A neutral In-site vacancy in MgRhIn2 [Cmcm, orthorhombic] (24-atom supercell, referenced to the pure elements) was studied in r2SCAN meta-GGA, where its defect formation energy equals 1.23 eV.
A neutral Si-on-Co antisite in DyCo2Si2 [I4/mmm] (25-atom cell, from the pure elements) was studied in PET-OMat-S (machine-learned potential), where its defect formation energy equals 1.32 eV.
Within DFT-LDA, CaLaAsSe [R3m, rhombohedral] is found to have a calculated lowest direct bandgap of 1.091 eV.
Within HSE06 hybrid DFT, the (001) surface of PtGeSb [P21/c] (5.8 Å film) (remark: doubtful) is found to have a work function φ of 4.44 eV.
Within WC, the (100) surface of GeS2 [Fdd2] (6.4 Å film) is found to have an ionisation energy of 5.34 eV.
Within r2SCAN meta-GGA, Li substituting for Zn in a sheet of ZnMoO4 (1 in 6) (remark: doubtful) is found to have a work function φ of 8.25 eV.
Ni substituting for Al in MoAl12 [Im-3] (2.08% Ni) was studied in MS-PBEl, where its DOS near EF (about ±0.4 eV) equals 0.393 states/eV per atom.
The (100) surface plane of Pt2GeSi2 [P21/m, monoclinic] (11.9 Å thick layer) was studied in r2SCAN+SOC (remark: doubtful: it includes the strain energy of another functional's geometry), where its surface energy γ equals 1.02 J/m^2.
KRhTe2 [R3m, rhombohedral] was studied in r2SCAN meta-GGA, where its electron band mass equals 0.26 m₀.
A neutral La interstitial in LaN2 [I4/mmm] (24-atom cell, La-rich) was studied in DFT-LDA (remark: doubtful: it includes the strain energy of another functional's geometry), where its defect formation energy equals 3.57 eV.
Within r2SCAN meta-GGA, O-site As (site 2 of 2) in Mn3B2O6 [Pnnm, orthorhombic] (on 1 of 24 sublattice sites) (remark: not the ground state; doubtful: the cell isn't fully relaxed) is found to have a total magnetization of the cell of 59 Bohr magnetons and a maximum atom-resolved spin moment of 4.439 Bohr magnetons.
A (010) film of Au4AgSn (about 13 Å thick (on the ordered crystal's own axes)) was studied in DFT (PBEsol), where its work function φ equals 4.91 eV.
La2Hf [Immm] was studied in DFT (PBEsol), where its V/N equals 28.4 Å³/atom.
Ba4Cd4P4Br3Cl [R3m, rhombohedral] was studied in PET-MAD-S 1.6+D3(BJ) (machine-learned potential), where its V/N equals 29.6 Å³/atom.
Au2HgSiSTe2Se [Cm, monoclinic] was studied in PET-OMat-S (machine-learned potential), where its formation energy from the elements equals -0.12 eV per atom.
Within DFT (PBEsol), HfGeSe [P4/nmm, tetragonal] is found to have a V/N of 18.3 Å³/atom. Experiment gives it a volume of 18.61 Å³/atom (diffraction).